DFT results

According to SOGGA, PdSiS in Pca21, No. 29 has an elastic Debye temperature θ_D of 454.8 K.

According to rev-vdW-DF2, TiTe2 in P63/mmc has a ΔH_f of -0.60 eV/atom. When TiTe2 (P-3m1) is measured, the formation enthalpy is -50.9 kcal/mol, or -0.736 eV/atom.

At the vdW-DF3-opt1 level, Nb7Cu in I4/mmm, No. 139 shows a density of states N(E) averaged over approximately E_F ± 0.2 eV of 1.036 states/eV per atom.

At the HSE06 level, Lu4ZrAg5 in P4/mmm, No. 123 shows a density of states N(E) averaged over approximately E_F ± 0.2 eV of 0.611 states/eV per atom.

At the GGA-PBEsol level, Y3Ru2In in P4/mmm, No. 123 (under uniaxial strain of +2% in the [100] direction, other dimensions fixed) shows a theoretical band gap E_g of 0.00 eV.

According to PBEsol+SOC, LaAgZn2 in Fm-3m, No. 225 has a density of states N(E) averaged over approximately E_F ± 0.2 eV of 0.389 states/eV per atom, a mean carrier speed at the Fermi energy of 4.659 10⁵ m/s, a G_VRH of 18.05 GPa, a VRH Young's modulus of 50.08 GPa, an elastic stiffness c11 of 100.9 GPa and an elastic stiffness c12 of 61.06 GPa.

According to r²SCAN, ordered PbZnSe0.5Te1.5 in P-4m2, No. 115 (under 1.5 GPa) has a volume per atom of 33.3 Å³ per atom.

According to GGA-PBEsol, ordered Al0.25Ga0.75P0.5As0.5 in Cm, No. 8 (under 3 GPa) has a theoretical band gap E_g of 1.17 eV.

At the SG4 level, W2Co2NiRh in C2, No. 5 (-0.8% isotropic strain within the (001) plane) shows a theoretical band gap E_g of 0.00 eV.

At the GGA-PBEsol level, Ru4Cu in I4/m, No. 87 shows a volume per atom of 13.1 Å³ per atom.

At the r²SCAN+rVV10 level, C22F14 in C2/m, No. 12 shows an electron effective mass m* of 1.28 m0.

At the PET-OMat-S (machine-learned potential) level, Sr2Ni3ZnGa4 in P-4m2, No. 115 shows an elastic stiffness c44 of 24.98 GPa, a Poisson's ratio ν_H in the Hill approximation of 0.371, a speed of sound (longitudinal, polycrystalline) of 3.953 km s⁻¹, a polycrystalline shear wave velocity of 1.789 km s⁻¹ and an elastic Debye temperature θ_D of 226.3 K.

According to PET-OMat-S (machine-learned potential), Cu3SbSe4 in I-42m has a volume per atom of 23.3 Å³ per atom. In experiments on it, the volume is 22.59 Å³/atom (diffraction).

At the MS-B86bl level, V2Pt3S5Se5 in P3m1, No. 156 shows a net spin moment of 0.15 μ_B/atom.

At the WC level, tetragonal PtS (-0.75% isotropic strain within the (001) plane) shows a volume per atom of 18.3 Å³ per atom. Measurements on unstrained PtS (P42/mmc) find a volume of 18.36 Å³/atom (diffraction).

At the HSE06 level, C12H12Cl12 in P-1, No. 2 (remark: doubtful: it includes the strain energy of another functional's geometry) shows a ΔH_f of -0.17 eV/atom.